SevenNet-l3i5 (machine-learned potential) gives ScY₂MgN in P4/mmm, #123 a volume per atom of 21.7 Å³ per atom.

r2SCAN gives Co6ZnGaSn4 in P6/mmm (remark: doubtful) an elastic tensor component C44 of 56.37 GPa, a ν (Hill average) of 0.285, an aggregate compressional wave velocity V_P of 4.936 km s⁻¹, a polycrystalline transverse sound velocity of 2.707 km s⁻¹ and a Debye temperature Θ_D from the average sound velocity of 353.4 K.

r2SCAN gives CN in Pnnm (+1% uniaxial strain along [010], other dimensions held) a strain energy of 1.034 meV atom⁻¹ and a uniaxial normal stress (compression negative) of 5.324 GPa.

When BaNi2As2 (I4/mmm) is measured, the resistivity is 70 μΩ cm (in the basal plane, 295 K, four-probe). When BaNi2As2 (I4/mmm) is measured, the resistivity is 50 μΩ cm (single crystal, in the basal plane, 300 K, dc resistivity). PBEsol predicts that BaNi2As2 in P-3m1 has a lowest zone-center optical phonon frequency (negative if imaginary) of 90.93 cm^-1, a phonon-limited in-plane resistivity ρ_ab at room temperature of 17.62 uOhm cm, a 300 K lattice-scattering resistivity along c of 25.82 uOhm cm, an electron-phonon coupling constant λ of 0.338 and an electron mean free path at room temperature of 7.024 nm.

r2SCAN predicts that chalcopyrite CuBS₂ (+1.5% (100) biaxial strain) has a volume per atom of 14.3 Å³ per atom.

HSE06+BSE gives HfSnO4 in I-4m2 (-0.8% biaxial strain in the (110) plane) a binding energy E_bind of the lowest momentum-direct exciton of 0.431 eV, an energy of the first bright exciton of 4.766 eV and a real part of the complex refractive index at 589 nm with excitonic effects of 2.037.

HSE06 gives Pt₃Ti in I4/mmm, #139 (remark: without LO-TO splitting) a highest phonon wavenumber at q = 0 (without LO–TO splitting) of 182 cm^-1.

r2SCAN gives GaInB₄N₆ in Cm, #8 a lowest zone-center optical phonon frequency (negative if imaginary) of 52.33 cm^-1.

r2SCAN gives Cr₂HfSiC₄ in P3m1, #156 a volume per atom of 11.5 Å³ per atom.

r2SCAN predicts that VTiAs in P4/nmm, #129 has a phonon-limited in-plane resistivity ρ_ab at room temperature of 29.70 uOhm cm, a 300 K lattice-scattering resistivity along c of 120.7 uOhm cm, an electron-phonon coupling constant λ of 0.431 and an electron mean free path at room temperature of 6.550 nm.

TASK predicts that AlScN₂ in R3m, #160 (P = 12 GPa) has a calculated VBM–CBM gap of 4.17 eV.

PET-OMat-S (machine-learned potential) gives Cd₄BeSe₃Te₂ in Imm2, #44 (P = 3 GPa) a volume per atom of 27.8 Å³ per atom.